DFT results

r2SCAN+rVV10 run on monoclinic ordered Cd0.5Zn0.5Te (Cm) (remark: without LO-TO splitting) finished: highest optical phonon frequency at Γ = 180 cm⁻¹
r2SCAN+U run on MgMnB2O5 (P-1) (remark: without LO-TO splitting) finished: highest optical phonon frequency at Γ = 1467 cm⁻¹
r2SCAN run on triclinic Nb2Ba6O11 (P1) (remark: without LO-TO splitting) finished: highest optical phonon frequency at Γ = 753 cm⁻¹
r2SCAN run on orthorhombic ScGe3 (Cmcm) (remark: without LO-TO splitting) finished: highest optical phonon frequency at Γ = 261 cm⁻¹
r2SCAN+rVV10 run on triclinic C12H20 (P-1) (remark: without LO-TO splitting) finished: highest optical phonon frequency at Γ = 3114 cm⁻¹
r2SCAN+U run on orthorhombic NiY2BaO5 (Immm) (remark: without LO-TO splitting) finished: highest optical phonon frequency at Γ = 769 cm⁻¹ [observed: highest zone-centre phonon = 759 cm⁻¹ (295 K, infrared reflectivity)]
r2SCAN run on Ag2Sc2GeO6 (C2/m) (remark: without LO-TO splitting) finished: highest optical phonon frequency at Γ = 641 cm⁻¹
r2SCAN+U run on trigonal CrDyTeO6 (P-31c) (remark: without LO-TO splitting) finished: highest optical phonon frequency at Γ = 746 cm⁻¹